First-principles data

[r2SCAN] TiNbAlC (P63mc, #186): volume per atom = 14 A^3/atom
[r2SCAN+D4] ullmannite-type IrSbSe (P213, #198): volume per atom = 20 A^3/atom
[r2SCAN+rVV10] LaIn3 (Pm-3m, #221): volume per atom = 27 A^3/atom
[PBEsol] Zr2Nb2Rh (I4/mmm, #139): volume per atom = 18 A^3/atom
[r2SCAN] V6Mo5Rh (Immm, #71): volume per atom = 14 A^3/atom
[r2SCAN] TiMoB (Cmcm, #63): volume per atom = 12 A^3/atom
[r2SCAN+rVV10] Y3NiGe2 (Pnma, #62): volume per atom = 22 A^3/atom
[r2SCAN+rVV10] stibioclaudetite (SbAsO3): volume per atom = 16 A^3/atom; vs lab value: volume = 16.22 Å³/atom (diffraction)
[r2SCAN] Co3Al (Fm-3m, #225): volume per atom = 11 A^3/atom
[r2SCAN] O3-NaScO2 (R-3m): volume per atom = 12 A^3/atom; vs lab value: volume = 11.77 Å³/atom (diffraction)
[r2SCAN] AuHg (P63/mmc): volume per atom = 23 A^3/atom
[r2SCAN] Y(OH)S (P21/m): volume per atom = 16 A^3/atom